| compound | space group | case | observed | theory | remark | result |
|---|---|---|---|---|---|---|
| monoclinic In4Al4As7Sb | Pm | sulfur substituting for arsenic (S_{As}) (site 6 of 7), 1 in every 14 substituted | - | GGA-PBE | - | substitution energy E_sub 0.00 eV |
| tetragonal MgTiCo6C2 | P4/mmm | neutral antisite titanium on the magnesium sublattice (Ti_{Mg}), 40-site supercell | - | r²SCAN | - | density of electronic states g(E) within roughly 0.4 eV on either side of the Fermi level 0.579 states/eV per atom |
| trigonal In2AsSb | P3m1 | neutral antisite antimony on the indium sublattice (Sb_{In}) (next to 1 As and 3 Sb), pure-element reservoirs, 36-atom supercell | - | r²SCAN | doubtful | E_form 1.70 eV |
| monoclinic InSe | - | two-dimensional (2D) nanosheet, N = 3 layers | InSe (layered, R3m): electron affinity 4.45 eV (few layers) | HSE06@PBE | - | EA 3.89 eV |
| trigonal BeCdHgSe3 | P3m1 | gold substituting for mercury (Au_{Hg}), 1 in every 4 substituted | - | GGA-PBEsol | doubtful: the moment doesn't fit the electron count, so bands are partly filled on this k-mesh | total magnetic moment per cell 0.555 Bohr magnetons; maximum spin magnetic moment on a single atom 0.091 Bohr magnetons |
| rhombohedral CdCl2 | R-3m | - | band gap 6.4 eV (single crystal, near-normal-incidence reflectance) | HSE06@PBE | - | calculated minimum direct energy gap 4.961 eV |
| cubic CdSe | F-43m | (110) slab, 12.9 Å slab | CdSe (phase not stated): ionisation energy 6.62 eV (single crystal, (110) face, 1x1 surface) | PBE+D3(BJ) | - | ionization energy 5.65 eV |
| Sc2GaAlO6 | R3 | - | - | PBE+rVV10L | doubtful | direction-averaged hole mass mh (harmonic mean) 1.289 mₑ |
| VCoCu | I4mm | - | - | GGA-PBE | - | length of lattice vector a 3.011 Å; c 7.953 Å; volumetric mass density 7.990 g cm⁻³; nearest-neighbor distance averaged over all atoms 2.475 Å; minimum atomic pair distance r_min 2.449 Å |
| Hf4Ni4Pb3Si | P-43m | - | - | GGA-PBEsol | - | ΔHf -0.46 eV per atom |
| monoclinic Bi4PO4Cl | C2/m | - | - | GGA-PBE | - | length of lattice vector a 12.60 Å; unit-cell edge length b 3.880 Å; c 8.140 Å; volumetric mass density 8.241 g cm⁻³; nearest-neighbor distance averaged over all atoms 2.399 Å; cell angle beta (conventional cell) 102.0 degrees |
| tetragonal MoGeSi | I4mm | neutral carbon interstitial (C_{i}), 27-site supercell | - | GGA-PBEsol | - | density of electronic states g(E) within roughly 0.4 eV on either side of the Fermi level 0.223 states/eV per atom |
| Ta3Nb3C2N4 | Cm | Si substituting for C (next to 4 Nb and 2 Ta), 16.7% Si | - | AM05 | - | density of electronic states g(E) within roughly 0.4 eV on either side of the Fermi level 0.358 states/eV per atom |
| rhombohedral BaSr2TiMoO8 | R3m | - | - | HSE | doubtful: it includes the strain energy of another functional's geometry | energy of mixing ΔE_mix (reference states: Ba3TiMoO8 and Sr3TiMoO8, both in space group R3m) 6.974 meV per atom |
| hexagonal La2O3 | - | neutral vacant lanthanum site (Va_{La}), 30-site supercell | - | GGA-PBEsol | - | total magnetic moment per cell 2.996 Bohr magnetons; maximum spin magnetic moment on a single atom 0.246 Bohr magnetons |
| Fe2CoNi | P4/mmm | (110) surface, 8.1 Å film | - | GGA-PBEsol | doubtful: the cells may differ in a second way, such as a distortion that only some of them made, so their differences needn't come from the stated change | total magnetic moment per atom 1.98 μ_B/atom |
| tetragonal Pb2CuTeO6 | I4/m | phosphorus substituting for oxygen (P_{O}) (1-fold site), 1 in every 30 substituted | - | GGA-PBEsol | - | substitution energy E_sub 4.02 eV |
| orthorhombic Ni4GeSi3 | Pmm2 | - | - | GGA-PBEsol | - | V/N 11.7 Å^3/atom |
| orthorhombic Zn3SSe2 | Cmc21 | (100) slab, 5.9 Å slab | - | HSE06@PBE | - | ionization energy 6.81 eV |
| orthorhombic PtPdSi2 | Pmc21 | (010) slab, 12.2 Å slab | - | LDA | - | calculated band gap Eg 0.00 eV |
| PbF2 | Fm-3m | (111) surface, 10.4 Å film | - | LDA | - | EA 3.03 eV |
| monoclinic W3S4Se2 | Cm | - | - | HSE06+D3(BJ) | - | calculated band gap Eg 1.36 eV |
| C40 NbSi2 | P6222 | (0001) slab, 6.6 Å slab | - | LDA | - | density of electronic states g(E) within roughly 0.2 eV on either side of the Fermi level 0.943 states/eV per atom |
| monoclinic Nb2Mo2Se5S | Pm | - | - | GFN1-xTB (tight binding) | - | density of electronic states g(E) within roughly 0.4 eV on either side of the Fermi level 0.576 states/eV per atom; Hill-averaged shear modulus GH 39.64 GPa; Hill-averaged Young's modulus 98.84 GPa; maximum phonon frequency at Γ (simulation cell) 272.5 cm⁻¹; energy of mixing ΔE_mix (reference states: NbMoSe3 and NbMoS3, both in space group P21/m) -2.164 meV per atom; VRH Poisson's ratio 0.247 |